DFT results

| formula | symmetry | theory | remark | result | experiment |
|---|---|---|---|---|---|
| trigonal Tl6Ge2O7 | P-3 | r2SCAN+SOC | - | valence-band spin-splitting energy 0.00 meV; valence-band spin-splitting coefficient α 0.00 eV Å; spin-splitting energy ΔE (CB) 0.00 meV; spin-splitting parameter α of the conduction band 0.00 eV Å | - |
| orthorhombic Cu3YLa | Cmcm | r²SCAN | - | average atomic basin volume of lanthanum from Bader analysis 22.5 Å^3; average atomic basin volume of yttrium from Bader analysis 18.2 Å^3; average atomic basin volume of copper from Bader analysis 21.5 Å^3 | - |
| monoclinic Al4Ru | Cm | r²SCAN | - | Ru 4d contribution to N(EF) in states per eV per Ru atom 0.59; Al 3p contribution to N(EF) in states per eV per Al atom 0.20 | - |
| rhombohedral RhKO2 | R-3m | r2SCAN shifted to the HSE06 gap | - | RI (long-wavelength limit) 2.29; electronic dielectric constant 5.24; refractive index at 589 nm 2.39; birefringence Δn at long wavelengths 0.338; optical birefringence at 589 nm 0.411; νd 16 | - |
| monoclinic CoO2 | C2/m | r2SCAN+U+rVV10 | - | Néel temperature TN 35 K; T_ord (mean field) 69 K; Curie–Weiss θ -93 K; spin-wave bandwidth 44 meV; maximum spin wave speed c_max 16 km/s; lowest magnon velocity 4.7 km/s | - |
| tetragonal Mg14CuCaO16 | P4/mmm | r²SCAN | - | me* 5.90 m_0 | - |
| triclinic (C12H14N2)Cl2 | P-1 | r2SCAN+rVV10 | - | closest H–N contact distance 1.06 Å; closest C–H contact distance 1.08 Å; closest C–N contact distance 1.34 Å; nearest-neighbour C–C distance 1.37 Å; closest H–Cl contact distance 1.98 Å | - |
| orthorhombic Al2CaSr2Ge2 | Immm | r²SCAN | metallic, and in good metals electrons carry most of the heat | Pugh's ratio B/G 1.44; longitudinal wave speed cL 4.90 km/s; sound velocity vT (shear mode) 2.94 km/s; vm 3.25 km/s; Debye temperature 322 K; minimal lattice thermal conductivity (k_min) 0.66 W/(m K) | - |
| orthorhombic Au3Pt5 | Pmmm | r²SCAN | - | density of states at the Fermi energy including spin-orbit interaction 0.89 per eV per atom | - |
| monoclinic Sc4AsPTe2 | P2/m | r²SCAN | - | principal component of the electric field gradient at the arsenic site -0.28 ×10²¹ V/m²; ηQ(As) 0.26; absolute value of eQV_zz/h at the arsenic nucleus 2.10 MHz; As NQR frequency ν_NQR (highest line) 1.06 MHz; principal component of the electric field gradient at the phosphorus site -0.14 ×10²¹ V/m²; ηQ(P) 0.47 | - |
| rhombohedral YLi3Se3 | R-3 | r²SCAN | - | modulus of rigidity (G) 26.7 GPa; E-modulus 65.9 GPa; Poisson's ratio ν 0.23; density 3.72 g/cm^3; bulk modulus under hydrostatic loading 40.9 GPa; Ranganathan–Ostoja-Starzewski anisotropy index 0.11 | - |
| Zn3Ga3Al2 | P-1 | r²SCAN | - | wavelength of the dip in reflectivity 700 nm; reflectance R(λ_dip) 83 % | - |
| triclinic BiCdSb | P1 | r2SCAN+rVV10 | - | Cd 4d contribution to N(EF) in states per eV per Cd atom 0.011; Bi 6s contribution to N(EF) in states per eV per Bi atom 0.035; Bi 6p contribution to N(EF) in states per eV per Bi atom 0.52; Sb 5s contribution to N(EF) in states per eV per Sb atom 0.036; Sb 5p contribution to N(EF) in states per eV per Sb atom 0.45 | - |
| orthorhombic Co2Ti4Ge5 | Ibam | r²SCAN | - | closest Co–Ge contact distance 2.41 Å; closest Ti–Ge contact distance 2.51 Å; nearest-neighbour Ge–Ge distance 2.55 Å | - |
| Ca3Zn4Ge4 | Immm | r²SCAN | - | interband ε2 at 3 eV 19; interband ε2 at 5 eV 7.4 | - |
| tetragonal PtCrHf2 | P4/mmm | r²SCAN | - | density of states at the Fermi energy including spin-orbit interaction 0.66 per eV per atom; spin-orbit-corrected cohesive energy E_coh 5.68 eV atom⁻¹ | - |
| monoclinic FeLi3O4 | P2/c | r2SCAN+U | - | mean atomic volume 8.2 Å3/atom | - |
| LiPbGdSe3 | C2/m | r2SCAN+rVV10 | - | average atomic basin volume of lithium from Bader analysis 4.0 Å^3; average atomic basin volume of lead from Bader analysis 25.4 Å^3; average atomic basin volume of gadolinium from Bader analysis 17.2 Å^3; average atomic basin volume of selenium from Bader analysis 35.1 Å^3 | - |
| monoclinic Na3AlH2P2O9 | C2/m | r2SCAN shifted to the HSE06 gap | - | direct absorption onset at α = 1 μm⁻¹ 7.94 eV; calculated absorption threshold measured from the band-gap energy 1.46 eV; direct absorption onset at α = 10 μm⁻¹ 8.53 eV; α at 589 nm (direct transitions only) 0.00 per μm; theoretical maximum power conversion efficiency of a 0.5 μm thick solar cell from direct absorption 0.0 % | - |
| triclinic CuMg2As2O8 | P-1 | r²SCAN | - | K0 80 GPa | - |
| triclinic C19H14Cl3N2ORh | P-1 | r2SCAN+rVV10 | - | closest Rh–Cl contact distance 2.35 Å | - |
| monoclinic WGeAs | C2/m | r²SCAN | - | As 4s electron count per atom (filled states) 1.6; mean energy of the filled arsenic 4s states measured from the Fermi level -11.46 eV; As 4p electron count per atom (filled states) 3.3; mean energy of the filled arsenic 4p states measured from the Fermi level -4.00 eV | - |
| monoclinic SiO2 | C2/m | r²SCAN | - | Pugh's ratio B/G 1.99; longitudinal wave speed cL 6.17 km/s; sound velocity vT (shear mode) 3.38 km/s; vm 3.77 km/s; Debye temperature 415 K; minimal lattice thermal conductivity (k_min) 0.98 W/(m K) | SiO2 (C2/c): mean speed of sound 5.042 km/s (measured elastic constants); SiO2 (amorphous): Debye temperature 492 K (low-temperature limit); SiO2 (amorphous, fused quartz): longitudinal speed of sound 5968 m/s; SiO2 (amorphous, vitreous silica): transverse speed of sound 3750 m/s (ultrasonics) |
| Li2UBr6 | C2/m | r2SCAN+U | - | effective mass of electrons at an angle of 4° to [101] 8.3 m_0; electron m* (∥ b) 11 m_0; effective mass of electrons at an angle of 4° to [10−1] 27 m_0 | - |
| Cu8GeS6 | Pmn21 | r²SCAN | - | valence-band separation Ev1 − Ev2 0.10 eV | - |
| hexagonal AgNa5P2 | P63/mmc | r²SCAN | - | calculated VBM–CBM gap 0.96 eV | - |
| monoclinic Ag3Ca2Cl8 | C2/m | r2SCAN+rVV10 | - | me* 4.90 m_0 | - |
| Pb2CdRuO6 | P21/c | r²SCAN | - | μ0M 0.17 T; spin polarization of the density of states at the Fermi level 100 % | - |
| Ba2Co2PaO6 | R-3m | r2SCAN+U shifted to the HSE06 gap | - | direct absorption onset at α = 1 μm⁻¹ 3.31 eV; calculated absorption threshold measured from the band-gap energy 0.14 eV; direct absorption onset at α = 10 μm⁻¹ 3.48 eV; α at 589 nm (direct transitions only) 0.00 per μm; theoretical maximum power conversion efficiency of a 0.5 μm thick solar cell from direct absorption 2.3 % | - |
| orthorhombic InMgCl3 | Pnma | r2SCAN+rVV10 shifted to the HSE06 gap | - | na(589 nm) 2.11; b-axis refractive index at 589 nm 2.30; nc(589 nm) 2.05 | - |
| orthorhombic CdAgRbS2 | Cmme | r2SCAN+rVV10 | - | mean atomic volume 26.1 Å3/atom | - |
| orthorhombic PuPaZn2O8 | Cmmm | r²SCAN | - | μ0M 0.076 T | - |